{"compound": "ordered SrAuP0.5As0.5", "space_group": "P-6m2, No. 187", "method": "DFT-LDA", "theoretical energy separation between the highest filled and lowest empty states [eV]": 0.000}
{"compound": "Cu4InSb", "space_group": "F-43m", "system": "Pb substituting for Sb, 1 in 4", "method": "r2SCAN+SOC", "theoretical energy separation between the highest filled and lowest empty states [eV]": 0.000}
{"compound": "stannite Cu2CdSnSe4", "space_group": "I-42m", "method": "HISS", "theoretical energy separation between the highest filled and lowest empty states [eV]": 1.001}
{"compound": "Ag2Ga2STe3", "space_group": "C2", "system": "Sb substituting for Te (site 1 of 2), 1 in 12", "method": "HISS", "theoretical energy separation between the highest filled and lowest empty states [eV]": 0.794, "net spin magnetization integrated over the cell [μ_B]": 1, "maximum local spin moment [μ_B]": 0.295}
{"compound": "calcium indium aluminum fluoride CaInAlF6", "space_group": "P312, No. 149", "system": "Cu_Ca center, on 1 of 6 sublattice sites", "method": "HSE", "theoretical energy separation between the highest filled and lowest empty states [eV]": 3.101, "net spin magnetization integrated over the cell [μ_B]": 1, "maximum local spin moment [μ_B]": 0.844}
{"compound": "ordered PbS0.75Te0.25", "space_group": "Cm, No. 8", "system": "neutral V_S center (4-fold site), 32-atom simulation cell", "method": "rVV10", "theoretical energy separation between the highest filled and lowest empty states [eV]": 0.000}
{"compound": "Ge12Si19Sb", "space_group": "Cm, No. 8", "method": "WC", "theoretical energy separation between the highest filled and lowest empty states [eV]": 0.000}
{"compound": "GaSF", "system": "neutral Ga vacancy in a sheet, 48-atom cell", "method": "WC", "theoretical energy separation between the highest filled and lowest empty states [eV]": 0.173}
{"compound": "triclinic CuWO4", "space_group": "P-1", "method": "HSE", "remark": "not the ground state", "theoretical energy separation between the highest filled and lowest empty states [eV]": 2.875, "maximum local spin moment [μ_B]": 0.783, "measured": "ordered moment = 0.67 μB (triclinic cuproscheelite, for Cu)"}
{"compound": "ZrSSe", "space_group": "P3m1, No. 156", "system": "neutral V_S center (site 4 of 4), 36-atom simulation cell", "method": "rVV10", "remark": "doubtful: the moment doesn't fit the electron count, so bands are partly filled on this k-mesh", "theoretical energy separation between the highest filled and lowest empty states [eV]": 0.000}
{"compound": "ordered Sn0.1875Ge0.8125", "space_group": "Cm, No. 8", "system": "neutral V_Ge center (site 4 of 9), 32-atom simulation cell", "method": "r2SCAN+SOC", "theoretical energy separation between the highest filled and lowest empty states [eV]": 0.000}
{"compound": "hafnium sulfide HfS3", "space_group": "P21/m, No. 11", "system": "Ni_Hf center, on 1 of 8 sublattice sites", "method": "CAM-B3LYP", "theoretical energy separation between the highest filled and lowest empty states [eV]": 3.141}
{"compound": "zinc tantalum oxide Zn3Ta2O8", "space_group": "C2/c, No. 15", "system": "Pd_Ta center, on 1 of 4 sublattice sites", "method": "HSE", "theoretical energy separation between the highest filled and lowest empty states [eV]": 1.736, "net spin magnetization integrated over the cell [μ_B]": 1, "maximum local spin moment [μ_B]": 0.732}
{"compound": "FeGa3 intermetallic", "space_group": "P42/mnm, No. 136", "system": "Pt_Ga center (3-fold site), Pt doping level: 4.17%", "method": "HSE", "remark": "doubtful: the moment doesn't fit the electron count, so bands are partly filled on this k-mesh", "theoretical energy separation between the highest filled and lowest empty states [eV]": 0.000, "net spin magnetization integrated over the cell [μ_B]": 3.97, "maximum local spin moment [μ_B]": 1.911}
{"compound": "yttrium silver zirconium sulfide YAgZrS4", "space_group": "Imma, No. 74", "system": "Cl_S center (next to 1 Ag, 2 Y and 1 Zr), on 1 of 16 sublattice sites", "method": "HSE", "theoretical energy separation between the highest filled and lowest empty states [eV]": 0.000}
{"compound": "Hg2ZnSTe2", "space_group": "P3m1, No. 156", "method": "vdW-DF3-opt2", "theoretical energy separation between the highest filled and lowest empty states [eV]": 0.000}
{"compound": "In7P4Sb3", "space_group": "P1", "system": "neutral P vacancy (site 3 of 4), 28-atom cell", "method": "HSE", "theoretical energy separation between the highest filled and lowest empty states [eV]": 0.000}
{"compound": "Cu3Au-type Pd3Sn", "system": "Sc_Pd center, on 1 of 24 sublattice sites", "method": "HSE", "theoretical energy separation between the highest filled and lowest empty states [eV]": 0.000}
{"compound": "Rb2NaLiTe2", "space_group": "P-4m2", "system": "Sb substituting for Te, 1 in 8", "method": "evGW0@r2SCAN", "theoretical energy separation between the highest filled and lowest empty states [eV]": 1.624}
{"compound": "lithium oxide Li2O", "space_group": "Fm-3m, No. 225", "system": "Cd_Li center, Cd doping level: 2.5%", "method": "revM11", "theoretical energy separation between the highest filled and lowest empty states [eV]": 6.071, "net spin magnetization integrated over the cell [μ_B]": 1, "maximum local spin moment [μ_B]": 0.247}
{"compound": "gallium iodide GaI2", "space_group": "C2, No. 5", "system": "neutral V_Ga center (4-fold site), 48-atom simulation cell", "method": "GGA-PBEsol", "theoretical energy separation between the highest filled and lowest empty states [eV]": 0.140}
{"compound": "CdSiP2", "space_group": "I-42d, No. 122", "system": "substitutional vanadium on the Cd site, on 1 of 10 sublattice sites", "method": "PBEsol0", "theoretical energy separation between the highest filled and lowest empty states [eV]": 1.922, "net spin magnetization integrated over the cell [μ_B]": 3, "maximum local spin moment [μ_B]": 2.478}
{"compound": "AsOF", "space_group": "P21, No. 4", "system": "neutral V_As center, 36-atom simulation cell", "method": "DSH", "theoretical energy separation between the highest filled and lowest empty states [eV]": 3.647, "net spin magnetization integrated over the cell [μ_B]": 1, "maximum local spin moment [μ_B]": 0.353}
{"compound": "In4NP2As", "space_group": "P1, No. 1", "system": "Fe_In center (site 3 of 4), on 1 of 16 sublattice sites", "method": "HSEsol", "remark": "doubtful: the moment doesn't fit the electron count, so bands are partly filled on this k-mesh", "theoretical energy separation between the highest filled and lowest empty states [eV]": 0.000, "net spin magnetization integrated over the cell [μ_B]": 4.5, "maximum local spin moment [μ_B]": 3.835}